The (001) face of B1 NSc (13.6 Å film) was studied in PBE, where its work function φ equals 3.56 eV. A neutral gallium-on-tellurium antisite defect in trigonal ordered GaTe$_{0.25}$Se$_{0.5}$S$_{0.25}$ [P3m1, #156] (32-atom cell, from the pure elements) was studied in RPBE (remark: doubtful: it includes the strain energy of another functional's geometry), where its formation enthalpy equals 1.78 eV. Within WC, the (010) face of monoclinic Co$_2$FePt$_3$ [C2/m, #12] (7.6 Å film) is found to have a work function φ of 4.80 eV. A slab cut parallel to the (001) plane of Cr (about 10 Å thick, with Ni for the outermost Cr) was studied in PBEsol, where its average DOS within approximately ±0.2 eV of the Fermi level equals 1.212 states/eV per atom, its spin polarisation in the vicinity of the Fermi level equals -2.57 % and its largest local spin magnetic moment μ$_{spin}$ equals 0.542 Bohr magnetons. A neutral selenium-on-sulfur antisite defect in bulk Janus 2H-MoSSe (under +1.5% of biaxial strain in the (0001) plane, 24-atom cell) was studied in PBE+D3(BJ), where its avg. 1NN radial relaxation around the defect (+ outward, − inward) equals 0.028 Å and its largest displacement magnitude among host-lattice atoms equals 0.029 Å. Within PBE, the (110) face of B2 CuY (9.7 Å film) is found to have a work function φ of 3.23 eV. Within PET-OMAD-S (machine-learned potential), monoclinic As$_2$Ba$_3$P$_3$Pd$_6$Sb [Cm, #8] is found to have a bulk modulus K of 59 GPa. Within PET-OMat-S (machine-learned potential), Pb2SiGeSn2 [P3m1] is found to have a G$_H$ of 17.08 GPa, a VRH-averaged elastic modulus E of 44.43 GPa, a c$_{11}$ of 59.47 GPa, a c$_{12}$ of 25.45 GPa, a c$_{13}$ of 23.99 GPa and a c$_{33}$ of 69.09 GPa. The (100) face of orthorhombic Ru$_5$Si$_3$ [Pbam, #55] (10.4 Å film) was studied in LDA, where its average nearest-neighbour interatomic distance equals 2.377 Å, its vertical distance between the film's topmost and bottommost nuclei equals 9.441 Å and its smallest interatomic separation equals 2.325 Å. The (001) face of cubic PdSi [P2$_1$3, #198] (7.2 Å film) was studied in PBEsol, where its average nearest-neighbour interatomic distance equals 2.453 Å, its vertical distance between the film's topmost and bottommost nuclei equals 5.530 Å and its smallest interatomic separation equals 2.399 Å. Within LDA, the (11$\bar{2}$0) face of trigonal ordered CdS$_{0.5}$Se$_{0.5}$ [P3m1, #156] (6.3 Å film) is found to have an E$_{vac}$ − E$_{CBM}$ of 4.25 eV. Within HSE06@PBE, the (010) surface of GaAl2Sb3 [Imm2] (13.2 Å film) is found to have an ionization energy of 5.00 eV. When bulk GeO2 (rutile, P42/mnm) is measured, the band gap is 4.68 eV (10 K, optical absorption). Within PBE, the (101) face of rutile GeO$_2$ [P4$_2$/mnm, #136] (9.7 Å film) is found to have a calculated electronic band gap of 1.77 eV. The (010) face of orthorhombic CN$_2$Ta$_3$ [Imm2, #44] (13.5 Å film) was studied in PBEsol, where its average DOS within approximately ±0.2 eV of the Fermi level equals 0.369 states/eV per atom. Within SevenNet-l3i5 (machine-learned potential), monoclinic C$_5$Mo$_6$ [C2/m, #12] is found to have a frequency of the lowest Γ-point optical mode (negative values denote imaginary frequencies) of 74.89 1/cm. Within PBE0, rhombohedral ordered In$_{0.5}$Al$_{0.5}$P$_{0.5}$Sb$_{0.5}$ [R3m, #160] is found to have a calculated electronic band gap of 1.45 eV. Within PBE, a neutral aluminum-on-boron antisite defect (4-fold site) in trigonal ordered Ga$_{0.5}$Al$_{0.5}$BN$_2$ [P3m1, #156] (32-atom cell, from the pure elements) (remark: doubtful: it includes the strain energy of another functional's geometry) is found to have a formation enthalpy of -0.46 eV. The (110) surface of ThCl4 [I41/amd] (9.0 Å film) was studied in HSE03, where its ionization energy equals 8.99 eV. The (110) face of orthorhombic Si$_4$TiW [F222, #22] (6.0 Å film) was studied in MACE-MPA-0 (machine-learned potential), where its surface formation energy equals 2.36 J/m^2. Within r2SCAN+rVV10, lead replacing antimony (3-fold site) in rhombohedral Sb$_2$Se$_2$SnTe$_2$ [R3m, #160] (25% Pb) is found to have a cell parameter a of 4.176 Å, a lattice parameter c of 41.49 Å, a mean distance between the dopant and its 3 nearest neighbours of 2.832 Å and a relative change in mean atomic volume of -0.102 %. Within PBE, mercury replacing indium (site 1 of 5) in trigonal ordered In$_{0.625}$Al$_{0.375}$N [P3m1, #156] (1 in 15) (remark: doubtful) is found to have a net spin magnetic moment per cell of 0.122 Bohr magnetons and a largest local spin magnetic moment μ$_{spin}$ of 0.026 Bohr magnetons. Within SevenNet-0 (machine-learned potential), the (100) face of orthorhombic GeMgN$_2$ [Pna2$_1$, #33] (8.2 Å film) is found to have a surface formation energy of 1.55 J/m^2. Within PBEsol, Si4Ge3C [P-43m] is found to have a cell volume per atom of 18.1 Å³ per atom. Measurements on GaTe0.5Se0.5 (alloy, monoclinic, C2/m) find a band gap of 1.8 eV (nanostructure, photoluminescence). Within PBEsol+D3(BJ), S substituting for Se in Ga2TeSe [P63mc] (1 in 8) is found to have a calculated largest spacing between adjacent energy levels near the Fermi level of 0.515 eV and a calculated gap between the highest occupied and lowest unoccupied levels of 0.515 eV. When O2Si (P42/mnm) is measured, the optical gap is 8.75 eV (single crystal, 290 K, optical absorption threshold). stishovite (O$_2$Si) [P4$_2$/mnm, #136] was studied in HSEsol, where its calculated largest spacing between adjacent energy levels near the Fermi level equals 7.093 eV and its calculated gap between the highest occupied and lowest unoccupied levels equals 7.093 eV. A neutral selenium-on-sulfur antisite defect in a sheet of GeSSe (48-atom cell) was studied in HSE06@PBE, where its calculated largest spacing between adjacent energy levels near the Fermi level equals 0.673 eV and its calculated gap between the highest occupied and lowest unoccupied levels equals 0.673 eV. Carbon replacing nitrogen in tetragonal GeN$_4$Si$_2$ [I4$_1$/amd, #141] (1 in 16) was studied in PBEsol, where its calculated largest spacing between adjacent energy levels near the Fermi level equals 2.330 eV and its calculated gap between the highest occupied and lowest unoccupied levels equals 0.000 eV. Within HSE06, copper replacing mercury in trigonal Cd$_2$HgS$_3$ [P3m1, #156] (1 in 4) (remark: doubtful) is found to have a net spin magnetic moment per cell of 0.000 Bohr magnetons and a largest local spin magnetic moment μ$_{spin}$ of 0.000 Bohr magnetons. Within rev-vdW-DF2, a neutral selenium vacancy defect in trigonal ordered Ta$_{0.5}$Nb$_{0.5}$S$_{1.5}$Se$_{0.5}$ [P3m1, #156] (24-atom cell) is found to have an avg. 1NN radial relaxation around the defect (+ outward, − inward) of 0.152 Å and a largest displacement magnitude among host-lattice atoms of 0.406 Å. The neutral oxygen self-interstitial in hexagonal OZr$_3$ [P6$_3$22, #182] (24-atom cell, Zr-rich) was studied in PBE (remark: doubtful: it includes the strain energy of another functional's geometry), where its formation enthalpy equals 0.31 eV. orthorhombic CdGa$_2$S$_4$ [Ama2, #40] was studied in PET-MAD-S 1.6 (machine-learned potential), where its bulk modulus K equals 43 GPa. CdHg3Zn4Se8 [R3m] was studied in r2SCAN+rVV10, where its hole effective mass (harmonic mean over directions) equals 0.105 mₑ.